DFT results

We ran MACE-MPA-0 (machine-learned potential) on ReAgF6 (space group R-3) (remark: without LO-TO splitting) and found that its highest zone-center phonon is 605 cm⁻¹. When W8NbMo (space group P-1, #2) (-3% biaxial strain parallel to (001)) is calculated with GGA-PBEsol, the volume is 15.3 Å³ per atom. When GaS (space group R-3m, #166) is calculated with HSE06+D3(BJ), the calculated band gap is 2.25 eV. Experiment gives GaS (3-layer polytype, R-3m) a band gap of 2.55 eV (film, room-temperature photoluminescence). We ran r2SCAN+D3(BJ)-ATM+SOC on CdSc2SeTe3 (space group P1, #1) and found that its volume is 34.6 Å³ per atom. We ran HSE on Cs2NiF5 (space group P4/mmm, #123) (uniaxial strain ε = -1.2% along [001]) and found that its mean transverse strain is 0.408 %. When InGaSTe2 (space group Cc) is calculated with TASK, the calculated smallest direct gap is 2.312 eV. When Ti5Cu3 (space group P4/mmm, #123) is calculated with GGA-PBEsol, the elastic constant C33 is 169.7 GPa, the elastic constant C44 is 85.08 GPa, the Poisson's ratio (Hill average) is 0.332, the longitudinal speed of sound in a polycrystal is 5.815 km/s, the transverse speed of sound in a polycrystal is 2.915 km/s and the elastic Debye temperature is 398.3 K. We ran HSE on TiGaN2 (space group P4/mmm) and found that its density of states within about 0.4 eV of the Fermi level is 0.249 states/eV per atom. When WSi3C4 (space group Amm2, #38) (-3% biaxial strain parallel to (001)) is calculated with r²SCAN, the longest distance from Si to its first shell of neighbours is 1.943 Å and the strain normal to the (001) plane is 2.587 %. We ran HSE on chalcostibite CuSbS2 (space group Pnma, #62) (remark: without LO-TO splitting) and found that its highest zone-center phonon is 349 cm⁻¹. Experimentally, CuSbS2 (orthorhombic chalcostibite, Pnma) has a highest zone-centre phonon of 332 cm⁻¹ (film, Raman spectroscopy). When ordered Ba0.5Ca0.5AgTeF (space group P4mm, #99) (pressurized to 1 GPa) is calculated with GGA-PBEsol, the volume is 21.6 Å³ per atom. We ran GGA-PBEsol on ordered Ga0.25Al0.75P0.75Sb0.25 (space group Pmm2, #25) and found that its transverse speed of sound in a polycrystal is 3.470 km/s and its elastic Debye temperature is 408.5 K. When ZnIn2S2Se2 (space group P1) is calculated with optB86b-vdW (remark: doubtful: it includes the strain energy of another functional's geometry), the formation energy is -0.65 eV per atom. We ran M06-SX on SnCdSeTe (space group P63mc) and found that its calculated band gap is 0.93 eV. We ran SevenNet-0 (machine-learned potential) on V4RhAu3 (space group I4/mmm, #139) and found that its lowest optical phonon at the zone centre (negative if imaginary) is -113.5 cm⁻¹. When Y2RuNiZn (space group Imm2, #44) (-1% biaxial strain parallel to (001)) is calculated with r²SCAN, the longest distance from Zn to its first shell of neighbours is 2.610 Å and the strain normal to the (001) plane is 0.962 %.